DFT results

| crystal | space group | system | functional | calculated band gap E_g [eV] | experiment |
|---|---|---|---|---|---|
| SrRhGa3 | I4mm | - | HSE06 | 0.00 | - |
| tetragonal MgSc2Ge2 | P4/mbm | - | r2SCAN+D3(BJ)-ATM | 0.00 | - |
| monoclinic PdAu2Sn6 | C2/m | - | vdW-DF-cx | 0.00 | - |
| BaCo2Si2 | - | (101) surface slab, approximately 11 Å thick, indexed in the unit cell of the ordered structure | r2SCAN | 0.00 | - |
| Sc4FeRh3 | I4/mmm | (100) surface, 4.5 Å film | HSE06 | 0.00 | - |
| orthorhombic YIrZn | Cmcm | (100) slab, film 6.2 angstroms in thickness | HSEsol | 0.00 | - |
| TaRu2Ge | - | (100) surface slab, thickness t ≈ 8 Å (ordered-cell indices), Cu substitution at the outermost Ru sites | HSE06 | 0.00 | - |
| orthorhombic Pd5Au3 | Cmmm | - | r2SCAN+rVV10 | 0.00 | - |
| monoclinic Y3LuW4N12 | C2 | - | r2SCAN | 2.62 | - |
| hexagonal MoZn3 | P6_3/mmc | (0001) slab, film 15.5 angstroms in thickness | optB86b-vdW | 0.00 | - |
| tetragonal SrMgAgSn2 | I-4m2 | (100) slab, film 9.2 angstroms in thickness | r2SCAN+D3(BJ) | 0.00 | - |
| MoNiCu | P-6m2 | - | HISS | 0.00 | - |
| monoclinic Bi2OS2 | C2/m | free-standing 2D crystal, 1L nanosheet | HISS+SOC | 2.48 | Bi2OS2 (P4/nmm): optical gap 0.99 eV (from a Tauc plot that assumes a direct transition, at an unstated temperature, by diffuse reflectance, on a powder) |
| tetragonal Ca3CuN2O | P4/mmm | (110) slab, film 4.9 angstroms in thickness | PBEsol | 0.00 | - |
| orthorhombic V2Ru2Ga | Cmcm | (110) slab, film 5.9 angstroms in thickness | LDA | 0.00 | - |
| orthorhombic Ti2N2O | Cmc2_1 | - | N12-SX | 3.30 | - |